Computed values

- K1 Na1 Pt4 S3 Se3 (No. 8), (001) biaxial strain, ε = +1.6%: PET-OMAD-S+D3(BJ) (machine-learned potential) volume 21.2 Å³/atom
- Cr3Si-type Zr3Hg: PBEsol volume 21.1 Å³/atom; vs experimental value: volume = 21.48 Å³/atom (diffraction)
- O2 Ti1 (No. 227): PBEsol volume 24.2 Å³/atom; vs experimental value: O2 Ti1 (P42/mnm): volume = 10.39 Å³/atom (300 K, diffraction)
- S2 Y1 Zr1 (No. 166), at p = 9 GPa: PBE volume 18.1 Å³/atom
- B2 ScMg: PET-OMat-S (machine-learned potential) volume 23.3 Å³/atom
- Al1 Cu6 Ge1 (No. 25), (100) biaxial strain, ε = +2%: r2SCAN volume 12.5 Å³/atom
- ordered PbGe0.25Sn0.75 (No. 3): PBEsol volume 36.3 Å³/atom
- Pb2 S3 Sn1 (No. 71), (001) biaxial strain, ε = +3%: LAK volume 28.6 Å³/atom
- Co1 Fe1 Ni2 (No. 51), (001) biaxial strain, ε = +0.8%: EAM (force field) volume 11.3 Å³/atom
- Cs1 I1 (No. 225): r2SCAN volume 59.2 Å³/atom; vs experimental value: Cs1 I1 (Pm-3m): volume = 47.62 Å³/atom (diffraction)
- CdZn3Te4 (P-43m): PBEsol volume 29.4 Å³/atom
- Al1 As3 Ga2 (No. 119): PET-MAD-S 1.6 (machine-learned potential) volume 22.9 Å³/atom
- AuCu I: PBEsol volume 14.2 Å³/atom; vs experimental value: volume = 14.39 Å³/atom (diffraction)
- W3SnSSe7 (P3m1), -2.4% biaxial strain in the (0001) plane: PBE+D3(BJ) volume 20.2 Å³/atom
- Al2 Ba1 O6 Zr1 (No. 155): PBEsol volume 10.8 Å³/atom
- O6 Pb1 Sr2 Ti1 (No. 123): revPBE volume 14.4 Å³/atom
- ordered Mg0.625Zn0.375O (No. 160), (0001) biaxial strain, ε = -0.5%: SevenNet-0 (machine-learned potential) volume 9.8 Å³/atom
- NbPtS4 (P2/m), at 6 GPa: TPSS volume 17.7 Å³/atom
- In2GaAlS6 (P-6m2), at 2 GPa: PBEsol volume 20.2 Å³/atom
- Nb1 Si6 Ta2 (No. 21), (001) biaxial strain, ε = -0.5%: PBE volume 14.6 Å³/atom
- Hf1 O8 Ti2 Zr1 (No. 21), (001) biaxial strain, ε = +3%: PBE volume 13.3 Å³/atom
- La2TiFeO6 (P4/mmm): MACE-MPA-0 (machine-learned potential) volume 12.4 Å³/atom
- ordered Cd0.5Zn0.5S (No. 156), (0001) biaxial strain, ε = +2%: Stillinger-Weber (force field) volume 22.7 Å³/atom
- Co1 O1 Pt1 Se1 (No. 160): optB88-vdW volume 14.2 Å³/atom
- ordered Ge0.6Si0.4 (No. 166), (0001) biaxial strain, ε = -2.4%: GFN1-xTB (tight binding) volume 22.6 Å³/atom
- NbTi5C2N2 (C2), +2% biaxial strain in the (001) plane: PET-OMat-S (machine-learned potential) volume 12.2 Å³/atom
- Al3 Cu1 Ni1 Rh1 (No. 99): PET-OMat-S (machine-learned potential) volume 13.0 Å³/atom
- InAl7N8 (P3m1), +2% biaxial strain in the (10-10) plane: MACE-MPA-0+D3(BJ) (machine-learned potential) volume 11.3 Å³/atom
- As1 B3 P2 (No. 8): GFN1-xTB (tight binding) volume 12.3 Å³/atom
- Mo1 S2 Se2 W1 (No. 187): optB86b-vdW volume 19.2 Å³/atom
- body-centered cubic V: PBE volume 13.5 Å³/atom; vs experimental value: volume = 13.88 Å³/atom (diffraction)
- calcite-type GaBO3, -1% uniaxial deformation along [1-100]: PBEsol volume 8.6 Å³/atom; vs experimental value: unstrained GaBO3 (R-3c): volume = 8.53 Å³/atom (100 K, diffraction)